DFT results

Task: estimate the r2SCAN result for B19 TiPd ((100)-plane biaxial strain: -1.2%).
Answer: cell parameter a 4.622 Å, b lattice parameter 2.745 Å, unit cell dimension c 4.817 Å, crystal density 8.385 g/cm3, average nearest-neighbour interatomic distance 2.713 Å and shortest center-to-vertex distance in the Pd coordination polyhedron 2.713 Å
Experiment gives TiPd (Pmma) a = 4.56 Å (powder, X-ray diffraction, on the paper's own axes).